DFT results

Task: estimate the PW91 result for PbSiGe2 (R3m, no. 160) (under uniaxial strain of -1% in the [1-100] direction).
Answer: density of electronic states g(E) within roughly 0.2 eV on either side of the Fermi level 0.161 states/eV per atom, ⟨vF⟩ 6.212 10⁵ m/s, energy difference ΔE with respect to the unstrained lattice 0.574 meV/atom and uniaxial stress (tension positive) -0.641 GPa

Q: What does rSCAN give for rocksalt BP?
A: The density of electronic states g(E) within roughly 0.2 eV on either side of the Fermi level is 0.351 states/eV per atom and the ⟨vF⟩ is 11.59 10⁵ m/s.

Q: What does r2SCAN give for RuNi3Ge4 (Pm) (+3.6% uniaxial strain along [001], other dimensions held)?
A: The density of electronic states g(E) within roughly 0.2 eV on either side of the Fermi level is 0.264 states/eV per atom.

Task: estimate the rev-vdW-DF2 result for Pb2Ga2Te5 (P-3m1) (remark: doubtful: it relaxed to a cell whose proportions differ from the given one's by over 8%).
Answer: density of electronic states g(E) within roughly 0.2 eV on either side of the Fermi level 0.424 states/eV per atom

Q: What does PBEsol give for Ta4VC5 (C2/m) (at 9 GPa)?
A: The density of electronic states g(E) within roughly 0.2 eV on either side of the Fermi level is 0.346 states/eV per atom.

Q: What does r2SCAN give for LaB6 (Pm-3m, no. 221) (-3% biaxial strain parallel to (111))?
A: The density of electronic states g(E) within roughly 0.2 eV on either side of the Fermi level is 0.129 states/eV per atom, the energy difference ΔE with respect to the unstrained lattice is 21.04 meV/atom and the average of the two in-plane principal stresses (tension taken as positive) is -10.92 GPa.

Task: estimate the vdW-DF2 result for Li2ScTa (Pmm2) (+0.75% uniaxial strain along [100]) (remark: doubtful: the average over energy may be far from the value at the Fermi level itself, and can even change the other way).
Answer: density of electronic states g(E) within roughly 0.2 eV on either side of the Fermi level 0.916 states/eV per atom

Q: What does PBEsol give for NaSb (F-43m)?
A: The density of electronic states g(E) within roughly 0.2 eV on either side of the Fermi level is 1.846 states/eV per atom, the ⟨vF⟩ is 3.194 10⁵ m/s and the energy difference ΔE with respect to the P21/c phase is 1017 meV/atom.

Task: estimate the r2SCAN result for WSe2 (P42/mnm, no. 136).
Answer: density of electronic states g(E) within roughly 0.2 eV on either side of the Fermi level 0.644 states/eV per atom

Task: estimate the PBEsol result for YTaB4 (Pmmm).
Answer: density of electronic states g(E) within roughly 0.2 eV on either side of the Fermi level 0.117 states/eV per atom

Task: estimate the r2SCAN result for CaOsO2Se (P4/mmm, no. 123) (at 6 GPa) (remark: doubtful).
Answer: density of electronic states g(E) within roughly 0.2 eV on either side of the Fermi level 0.427 states/eV per atom

Q: What does LAK give for In4GaN2As3 (R3m, no. 160)?
A: The density of electronic states g(E) within roughly 0.2 eV on either side of the Fermi level is 0.114 states/eV per atom.

Task: estimate the r2SCAN+rVV10 result for Ti2S3Se (P3m1, no. 156) (-2.4% biaxial strain parallel to (0001)).
Answer: density of electronic states g(E) within roughly 0.2 eV on either side of the Fermi level 0.229 states/eV per atom

Task: estimate the r2SCAN+SOC result for Pt2Si3 (P63/mmc, no. 194).
Answer: density of electronic states g(E) within roughly 0.2 eV on either side of the Fermi level 0.267 states/eV per atom

Task: estimate the PBE result for cubic Laves phase NaAu2.
Answer: density of electronic states g(E) within roughly 0.2 eV on either side of the Fermi level 0.227 states/eV per atom

Task: estimate the PBE+D3(BJ) result for Sn2SSe3 (P3m1, no. 156).
Answer: density of electronic states g(E) within roughly 0.2 eV on either side of the Fermi level 0.409 states/eV per atom

Q: What does LDA give for ZrPtNi2Si4 (Pm, no. 6)?
A: The density of electronic states g(E) within roughly 0.2 eV on either side of the Fermi level is 0.401 states/eV per atom.

Task: estimate the PBE result for SnGe (P63/mmc, no. 194).
Answer: density of electronic states g(E) within roughly 0.2 eV on either side of the Fermi level 0.520 states/eV per atom and energy difference ΔE with respect to the R-3m phase 93.37 meV/atom

Task: estimate the optB88-vdW result for TaMoSe4 (Cm, no. 8) (+2% biaxial strain parallel to (100), zero out-of-plane strain).
Answer: density of electronic states g(E) within roughly 0.2 eV on either side of the Fermi level 0.528 states/eV per atom

Task: estimate the PBEsol+D3(BJ) result for ZnSiAs2 (R3m, no. 160).
Answer: density of electronic states g(E) within roughly 0.2 eV on either side of the Fermi level 0.158 states/eV per atom and ⟨vF⟩ 4.287 10⁵ m/s

Q: What does PBE give for Ni5Al3 (Cmmm, no. 65)?
A: The density of electronic states g(E) within roughly 0.2 eV on either side of the Fermi level is 0.470 states/eV per atom.

Task: estimate the optB86b-vdW result for NaCl-type YAs.
Answer: density of electronic states g(E) within roughly 0.2 eV on either side of the Fermi level 0.113 states/eV per atom

Task: estimate the r2SCAN+rVV10 result for Mo.
Answer: density of electronic states g(E) within roughly 0.2 eV on either side of the Fermi level 0.558 states/eV per atom, ⟨vF⟩ 8.424 10⁵ m/s, free-carrier plasma energy averaged over all directions 8.680 eV and directionally averaged resistivity–mean free path product 6.245 10⁻¹⁶ Ω m²
In the lab, it shows a plasma energy of 7.5 eV. In the lab, Mo (Im-3m) shows a product of resistivity and mean free path of 7.7 10⁻¹⁶ Ω m² (film, 295 K, by Fuchs' model, Fuchs-Sondheimer fit of resistivity against thickness).

Q: What does SCAN give for Cu4MgPb (P-6m2) (at 10 GPa)?
A: The density of electronic states g(E) within roughly 0.2 eV on either side of the Fermi level is 0.157 states/eV per atom.